crystal & symmetry & measured & theory & atomic volume [Å3/atom] \\
\hline
ZrPd2 & I4/mmm & - & r²SCAN & 17.2 \\
Th4C3N & Pm-3m & - & r²SCAN & 18.9 \\
Ac2BiI2 & R3m & - & optB86b-vdW & 43.4 \\
SrPtP & P21/c & - & r²SCAN & 23.2 \\
NiBe2 & I4/mmm & - & PBEsol & 8.4 \\
AuTaS2 & P-6m2 & - & PBE & 18.8 \\
Pt2CuZn & P4/mmm & - & r²SCAN & 13.8 \\
Pr2Co2B2Cl & I4/mmm & - & r²SCAN & 16.5 \\
β-NbON & - & volume = 10.65 Å³/atom (diffraction) & r2SCAN+D4 & 10.6 \\
CrFeP2 & Pmn21 & - & r²SCAN & 12.3 \\
ThCr2Si2-type LuIr2Si2 & - & - & r²SCAN & 16.0 \\
Th2FeNiI & P-6m2 & - & r²SCAN & 25.6 \\
WAl & P4/nmm & - & PBE & 15.6 \\
Ac8(AsO3)7(AsO4) & Pm & - & r²SCAN & 15.2 \\
Cu2Sb & P4/nmm & volume = 16.28 Å³/atom (diffraction) & PBE & 16.6 \\
ZrTa2WC4 & Cmmm & - & r²SCAN & 11.3 \\